Simulation summary

PbGe3SSe3 (Cm, monoclinic) was studied in BLYP, where its calculated minimum direct band gap equals 0.455 eV.

Within MS1, Hf2ZrTiN4 (Pmmm, orthorhombic) is found to have an enthalpy of formation of -1.74 eV/atom.

Ta7Mo (P4/mmm, tetragonal) was studied in r²SCAN, where its cell volume per atom equals 17.7 Å3/atom.

Within WC, Mn2Co3Ge (P-3m1, trigonal) is found to have a magnetization M of 1.50 Bohr magnetons per atom.

Within MS2, Ga3Se2S (P3m1) (-0.75% biaxial strain in the (0001) plane) is found to have a me* of 0.24 m_0.

Within HSE06+SOC, KNaMnH6 (I-4m2, tetragonal) is found to have a calculated E_gap of 4.02 eV.

GdOCl (P4/nmm, tetragonal) (ε_[001] = -3%, uniaxial) was studied in GGA-PBEsol, where its maximum site-projected spin moment equals 6.781 μB, its strain-induced change in total energy equals 3.639 meV atom⁻¹ and its σ (uniaxial, tension positive) equals -2.275 GPa.

Mg4Mn3S6Se (R3m, rhombohedral) was studied in GGA-PBEsol, where its cell volume per atom equals 22.4 Å3/atom.

LiCo2SbSe4 (I-42m, tetragonal) was studied in MACE-MPA-0 (machine-learned potential), where its cell volume per atom equals 23.3 Å3/atom.

CrMn3Ni2 (Amm2, orthorhombic) was studied in mBEEF, where its D(E) averaged from about 0.2 eV below to about 0.2 eV above EF equals 1.250 states/eV per atom.

Within r2SCAN+D3(BJ), C6H12N2O8 (P-1) is found to have an enthalpy of formation of -0.77 eV/atom.

Hf3MnPd12 (P4/mmm, tetragonal) (shear strain of +1.5% between the [001] and [110] directions) was studied in HSE, where its calculated E_gap equals 0.00 eV.

WNi3 (P2_1/m, monoclinic) was studied in MACE-MPA-0 (machine-learned potential), where its G_VRH equals 102.8 GPa, its Hill-averaged Young's modulus equals 270.3 GPa, its ν (Hill average) equals 0.314, its polycrystalline longitudinal sound velocity equals 5.521 km/s, its speed of sound (shear waves, polycrystal) equals 2.876 km/s and its elastic Debye temperature θD equals 418.3 K.

Within DFT-LDA, PdIn2F5 (P4/mmm, tetragonal) (under biaxial strain of +2% in the (001) plane, other dimensions fixed) is found to have a D(E) averaged from about 0.2 eV below to about 0.2 eV above EF of 0.067 states/eV per atom.

Within PBEsol+DMFT, VZnGa (P6_3/mmc, hexagonal) (under an applied pressure of 6 GPa) is found to have a calculated E_gap of 0.00 eV.

LuZnGe (P6_3/mmc, hexagonal) was studied in r²SCAN (remark: doubtful: it relaxed to a cell whose proportions differ from the given one's by over 8%), where its minimum optical phonon frequency ω_min at the Γ point (imaginary modes negative) equals 49.64 cm-1.

Within GGA-PBEsol, Zr6VCrMn8 (I4/mmm, tetragonal) (remark: doubtful) is found to have a crystal density of 7.820 g/cc, a mean NN distance of 2.621 angstrom, an a-axis length of 4.322 angstrom, a length of lattice vector c of 24.78 angstrom and a Zr-site bond distance averaged over the first neighbor shell of 2.825 angstrom.

Cd2SnSe3S (Cm, monoclinic) (Cm-ordered, unlike-pair fraction 50%) was studied in PET-OMAD-S (machine-learned potential), where its G_VRH equals 14.84 GPa, its Hill-averaged Young's modulus equals 38.32 GPa, its maximum zone-centre vibrational frequency of the computational cell equals 285.6 cm-1, its energy per atom referenced to the P1 atomic arrangement equals 46.15 meV atom⁻¹, its ν (Hill average) equals 0.291 and its polycrystalline longitudinal sound velocity equals 3.050 km/s.

Within GGA-PBEsol, Cd5Ir6Al (Immm, orthorhombic) is found to have a D(E) averaged from about 0.4 eV below to about 0.4 eV above EF of 0.847 states/eV per atom, a G_VRH of 62.95 GPa, a Hill-averaged Young's modulus of 170.1 GPa, a ν (Hill average) of 0.351, a polycrystalline longitudinal sound velocity of 4.235 km/s and a speed of sound (shear waves, polycrystal) of 2.029 km/s.

Within SevenNet-l3i5+D3(BJ) (machine-learned potential), Ga2TeSe2 (P1, triclinic) (+1.2% equibiaxial strain in (001)) is found to have a cell volume per atom of 27.3 Å3/atom. Measurements on unstrained Ga2TeSe2 (I41md) find a volume of 28.26 Å³/atom (diffraction).

Within DFT-LDA, TlInBiH (P3m1, trigonal) is found to have a cell volume per atom of 23.8 Å3/atom.

Pb4SSe2Te (P4/mmm, tetragonal) was studied in DFT-LDA, where its G_VRH equals 30.79 GPa, its Hill-averaged Young's modulus equals 78.57 GPa, its elastic constant C11 equals 99.54 GPa, its elastic constant C12 equals 66.00 GPa, its elastic constant C13 equals 11.52 GPa and its elastic constant C33 equals 149.1 GPa.

Na2ZnF4 (I4/mmm, tetragonal) was studied in HSE, where its me* equals 0.53 m_0.

Within PET-OMAD-S+D3(BJ) (machine-learned potential), LiHTe (Pmc21) is found to have an enthalpy of formation of -0.37 eV/atom.